Simulation summary

| Formula | Symmetry | System | Theory | Remark | Result | experiment |
|---|---|---|---|---|---|---|
| HfZr6TiN8 | P2/m | +3% uniaxial strain along [010], other dimensions held | DFT-PBE | - | average DOS within approximately ±0.4 eV of the Fermi level 0.356 states/eV per atom | - |
| beta-tantalum | #136 | -2% uniaxial strain along [001] | spline MEAM (force field) | - | strain energy Es 4.835 meV atom⁻¹; longitudinal stress in uniaxial tension (+) or compression (−) -4.267 GPa | - |
| hexagonal titanium digermanide | #191 | - | PET-OMat-S (machine-learned potential) | - | V/N 16.5 Å^3/atom | TiGe2 (Fddd): volume 15.97 Å³/atom (diffraction) |
| Fe2Rh3In | P-3m1 | +1% biaxial strain in the (11-20) plane, other dimensions held | DFT-PBEsol | - | average nearest-neighbor distance ⟨dNN⟩ 2.589 Å; shortest Rh nearest-neighbour distance 2.553 Å; longest center-to-vertex distance in the Rh coordination polyhedron 3.242 Å | - |
| tetragonal LaIrSi₃ | #107 | -1.5% biaxial strain in the (110) plane | DFT-PBEsol | - | calculated band gap 0.00 eV | unstrained LaIrSi3 (I4mm): band gap 0 eV (a metal, no gap) |
| tetragonal Bi₂NClI₂ | #115 | - | SevenNet-l3i5 (machine-learned potential) | - | V/N 28.9 Å^3/atom | - |
| K2NaCl3 | P-3m1 | -0.75% biaxial strain in the (0001) plane | DFT-PBEsol | - | V/N 27.2 Å^3/atom | - |
| rhombohedral ZrSiC₂ | #160 | +4.5% biaxial strain in the (0001) plane, other dimensions held | DFT-PBE | - | calculated band gap 1.18 eV | - |
| orthorhombic ordered ZnS₀.₂Se₀.₆Te₀.₂ | #44 | +1.6% biaxial strain in the (001) plane, other dimensions held | DFT-PBE | - | lowest q = 0 optical phonon frequency ν_opt (minus sign if imaginary) 47.56 cm-1 | - |
| orthorhombic FeNi₇ | #65 | -2.4% uniaxial strain along [001] | EAM (force field) | - | strain energy Es 4.649 meV atom⁻¹; longitudinal stress in uniaxial tension (+) or compression (−) -5.886 GPa | - |
| rock-salt thallium bromide | - | - | AM05 | - | directionally averaged hole effective mass (harmonic mean) 0.360 m0 | TlBr (cubic, Pm-3m): hole mass 0.7 m_e (polaron) |
| A15 Mo3Si | Pm-3n | - | DFT-PBEsol | - | lowest q = 0 optical phonon frequency ν_opt (minus sign if imaginary) 146.3 cm-1 | - |
| tetragonal ordered HgSe₀.₂₅Te₀.₇₅ | #121 | - | Stillinger-Weber (force field) | - | shear modulus (VRH average) 15.29 GPa; E_Hill 41.15 GPa; elastic stiffness coefficient c11 59.70 GPa; elastic stiffness coefficient c12 36.79 GPa; elastic stiffness coefficient c13 36.83 GPa; elastic stiffness coefficient c33 59.52 GPa | - |
| tetragonal Ta₃Nb₄Ru₇ | #99 | +1.5% biaxial strain in the (001) plane | DFT-PBE | - | lattice strain Δd/d0 of the (001) planes -1.928 % | - |
| trigonal AuScSe₂ | #156 | - | DFT-PBE | doubtful: it includes the strain energy of another functional's geometry | formation energy -0.91 eV atom⁻¹ | - |
| trigonal Mn₂HgSeTe₂ | #156 | - | SevenNet-0 (machine-learned potential) | not the ground state | compression modulus 44 GPa | - |
| hexagonal Hf₅GaSn₃ | #193 | - | DFT-PBEsol | - | average DOS within approximately ±0.4 eV of the Fermi level 0.550 states/eV per atom | - |
| monoclinic Ca₄CTeI₂ | #12 | - | DFT-PBE | - | V/N 30.1 Å^3/atom | - |
| nitratine (sodium nitrate) | #167 | +0.5% uniaxial strain along [11-20] | DFT-r2SCAN | - | strain energy Es 0.014 meV atom⁻¹; longitudinal stress in uniaxial tension (+) or compression (−) 0.209 GPa | - |
| face-centered cubic iridium | - | - | DFT (LDA) | - | average DOS within approximately ±0.2 eV of the Fermi level 0.960 states/eV per atom; Fermi-surface average of vF 7.621 10⁵ m/s | - |
| orthorhombic HfTi₂TaSi₄ | #47 | at 12 GPa | DFT-r2SCAN | - | average DOS within approximately ±0.2 eV of the Fermi level 0.490 states/eV per atom | - |
| trigonal HfTiVN₃ | #164 | P-3m1 order with 33% unlike pairs | PET-MAD-S 1.6 (machine-learned potential) | - | shear modulus (VRH average) 141.3 GPa; E_Hill 358.2 GPa; maximum zone-centre phonon frequency ω_max of the modelled cell 609.5 cm-1; total-energy difference E − E(ordered P3m1) 7.009 meV atom⁻¹; ν_VRH 0.267; longitudinal wave speed cL in a polycrystal 7.082 km s⁻¹ | - |
| orthorhombic ordered AlP₀.₇₅As₀.₂₅ | #38 | - | DFT-PBE | - | formation energy -0.62 eV atom⁻¹ | - |
| monoclinic ordered Si₂.₅Ge₀.₅P₄ | #6 | - | DFT-PBEsol | - | V/N 20.7 Å^3/atom | - |
| cubic W₆PtAl | #200 | +0.5% biaxial strain in the (001) plane | DFT-PBE | - | average DOS within approximately ±0.2 eV of the Fermi level 0.436 states/eV per atom; strain energy Es 1.472 meV atom⁻¹; average in-plane normal stress (+ tensile, − compressive) 3.063 GPa | - |
| monoclinic ordered Cd₀.₈Hg₀.₂Se | #8 | - | vdW-DF-C09 | - | directionally averaged hole effective mass (harmonic mean) 0.090 m0 | - |
| trigonal Ga₂AlAs₃ | #156 | - | GFN1-xTB (tight binding) | without LO-TO splitting | highest-frequency Γ mode without LO–TO splitting 328 cm-1 | - |
| rhombohedral Ti₄C₃ | #160 | - | DFT-PBEsol | - | a 3.062 Å; cell length c 29.22 Å; D_calc 4.775 g/cm³; average nearest-neighbor distance ⟨dNN⟩ 2.082 Å; shortest C nearest-neighbour distance 2.048 Å; longest center-to-vertex distance in the C coordination polyhedron 2.218 Å | - |
| MoAl5 | R-3c | - | PET-OMat-S (machine-learned potential) | - | V/N 15.4 Å^3/atom | volume 15.47 Å³/atom (diffraction) |
| cubic V₃Fe | #225 | on the lattice of V3Mo | DFT-PBEsol | - | average nearest-neighbor distance ⟨dNN⟩ 2.596 Å; average distance from the Fe site to its 8 nearest neighbors 2.596 Å | - |
| tetragonal Sr₂CaTi₂O₇ | #107 | +1.5% biaxial strain in the (100) plane | rigid-ion Morse (force field) | - | strain energy Es 4.087 meV atom⁻¹; average in-plane normal stress (+ tensile, − compressive) 3.346 GPa | - |
| rhombohedral silver chromium disulfide | #160 | +2% biaxial strain in the (0001) plane, other dimensions held | HSEsol | - | magnetic moment per atom 0.75 μ_B/atom | - |